[HSEsol] galena (PbS) (Fm-3m): calculated widest gap near the Fermi level = 0.908 eV, calculated gap between filled and empty levels = 0.908 eV; vs observed: band gap 0.4 eV (galena)
[GGA-PBEsol] HfPbSi4N8 (#160) (remark: doubtful): hole mass (harmonic mean over directions) = 1.902 m_e
[GGA-PBEsol] VFeCoSi (F-43m): density of states within about 0.4 eV of the Fermi level = 0.689 states/eV per atom, spin polarisation near the Fermi level = 60.03 %, largest spin moment on one atom = 1.048 μB
[GGA-PBE] YNi4B (yttrium nickel boride) (#191) (remark: doubtful: it includes the strain energy of another functional's geometry): energy of formation = -0.47 eV/atom
[DFT-LDA] β-cristobalite silicon dioxide (#122): calculated widest gap near the Fermi level = 6.440 eV, calculated gap between filled and empty levels = 6.440 eV; vs observed: SiO2 (phase not stated): band gap 9.0 eV (300 K)
[GGA-PBEsol] In4PAs2Sb (Pmm2), neutral Sb vacancy, 32-atom cell (remark: doubtful): net spin moment of the cell = 0.918 μB
[r²SCAN] Li-Cr-Ru compound LiCrRu2 (#225), (1 1 0) surface, film 10.3 angstroms in thickness (remark: doubtful: it includes the strain energy of another functional's geometry): surface energy = 2.33 J/m2
[r²SCAN] rocksalt rubidium chloride(0 0 1) slab (#225), film 13.4 angstroms in thickness: ionization energy = 6.31 eV
[optB86b-vdW] CdSn5S6 (cadmium tin sulfide) (#6): calculated widest gap near the Fermi level = 0.558 eV, calculated gap between filled and empty levels = 0.558 eV
[SCAN] NaCl-type tin monoselenide(1 1 0) slab, film 4.2 angstroms in thickness: ionization energy = 4.99 eV; vs observed: SnSe (orthorhombic (GeS-type, Pnma)): ionisation energy 4.92 eV ((100) face, XPS secondary cut-off)
[GGA-PBE] Ti-Co-Al compound TiCo3Al2 (#51): lattice constant a = 5.787 Å, lattice constant b = 2.917 Å, lattice constant c = 8.646 Å
[r2SCAN+D3(BJ)] HfPtSe3Te (#6), 2D form, 2 layers thick: density of states within about 0.2 eV of the Fermi level = 0.151 states/eV per atom